First-principles data

GGA-PBEsol run on YSc3InN5 (Imm2) finished: calculated minimum direct band gap = 0.608 eV
N12-SX run on Al3P2As (P3m1), at a pressure of 1 GPa finished: calculated minimum direct band gap = 3.408 eV
r2SCAN meta-GGA run on TlNbOBr4 (C2) finished: calculated minimum direct band gap = 1.584 eV
r2SCAN meta-GGA run on chalcopyrite MgSiAs2 (I-42d) finished: calculated minimum direct band gap = 1.526 eV [observed: optical gap 1.83 eV (at an unstated temperature)]
HSE06 hybrid DFT run on KAuO2 (Cmcm) finished: calculated minimum direct band gap = 3.729 eV
GGA-PBEsol run on KRbLaYTe4 (P2/m), -1.6% isotropic strain within the (001) plane finished: calculated minimum direct band gap = 1.221 eV
HSE06 hybrid DFT run on ScZn3AlO6 (R3m) finished: calculated minimum direct band gap = 3.901 eV, harmonic mean of the directional hole effective masses = 1.177 m_0
HISS run on Cd3SSe2 (Cmc21), on the lattice of Hg3SSe2 finished: calculated minimum direct band gap = 2.162 eV
r2SCAN meta-GGA run on Na3HF2 (Immm), +1.6% [001] uniaxial strain finished: calculated minimum direct band gap = 5.999 eV
HLE17 run on Al8P4As3Sb (P3m1), -2.25% strain along the [11-20] axis, no transverse cell relaxation finished: calculated minimum direct band gap = 1.107 eV
GGA-PBEsol run on BeCd3Se2Te2 (Cmm2) finished: calculated minimum direct band gap = 0.912 eV
optB88-vdW run on Ba2ZrTiN4 (I-4) finished: calculated minimum direct band gap = 2.178 eV
r²SCAN-L run on CdSn2Se2Te (P3m1), +3% isotropic strain within the (0001) plane finished: calculated minimum direct band gap = 0.284 eV
revM06 run on GeSi7 (Cmm2) finished: calculated minimum direct band gap = 2.002 eV
evGW0@r²SCAN run on B5N3PAs (Imm2), at a pressure of 4 GPa finished: calculated minimum direct band gap = 1.317 eV
HSE06+D3 run on AgHS (Aem2), -1.5% isotropic strain within the (100) plane finished: calculated minimum direct band gap = 3.543 eV, E(ε) − E(0) = 0.255 meV/atom, direction-averaged in-plane stress σ_ip (positive for tension) = -0.205 GPa